DFT results

Calculations on TiNi2Sb (Fm-3m, No. 225) with PBEsol yield a volume of 14 A^3/atom.
With MS-B86bl, we obtain for TiMo4In (F-43m, No. 216) a volume of 17 A^3/atom.
With PBEsol, we obtain for ordered Zn0.4Cd0.6Se0.2Te0.8 (Cm, No. 8) a volume of 30 A^3/atom.
Calculations on WSn2S4Se2 (P3m1) with BEEF-vdW yield a volume of 25 A^3/atom.
Calculations on K2Ti4O9 (C2/m) (+2.4% uniaxial strain along [010]) with r²SCAN yield a volume of 13 A^3/atom.
Calculations on C10H6Br2AgCl4N2 (P-1) (at 1 GPa) with r2SCAN+D3(BJ) yield a volume of 14 A^3/atom.
With PET-OMat-S (machine-learned potential), we obtain for Y2IrCo3 (R-3m, No. 166) a volume of 16 A^3/atom.
With r²SCAN, we obtain for Zr2CoSi2 (C2/m, No. 12) (under uniaxial strain of -0.75% in the [001] direction) a volume of 16 A^3/atom.
With r²SCAN, we obtain for A-type La2O3 a volume of 16 A^3/atom. As measured, La2O3 (Ia-3) has a volume of 18.62 Å³/atom (diffraction).
Calculations on Nb3Mn5Co3Zn (P3m1) (-1.5% uniaxial strain along [0001]) with PET-OMat-S (machine-learned potential) yield a volume of 13 A^3/atom.
Calculations on Ba2IrO4 (I4/mmm, No. 139) (ε_biax = -2% in the (001) plane) with PBEsol yield a volume of 15 A^3/atom.
Calculations on NaLi2Rh3Se6 (R-3, No. 148) with MACE-MPA-0+D3(BJ) (machine-learned potential) yield a volume of 18 A^3/atom.
Calculations on ZnSe (R3m, No. 160) with MS2 yield a volume of 23 A^3/atom. In the lab, ZnSe (F-43m) shows a volume of 22.76 Å³/atom (diffraction).
With HSE06, we obtain for Na2BeGeSb2 (P3m1, No. 156) a volume of 26 A^3/atom.
Calculations on Sc4AgGa2In (R-3m, No. 166) (under 4 GPa) with r²SCAN yield a volume of 19 A^3/atom.
With PBEsol, we obtain for TaRhCo2 (P4/mmm, No. 123) a volume of 12 A^3/atom.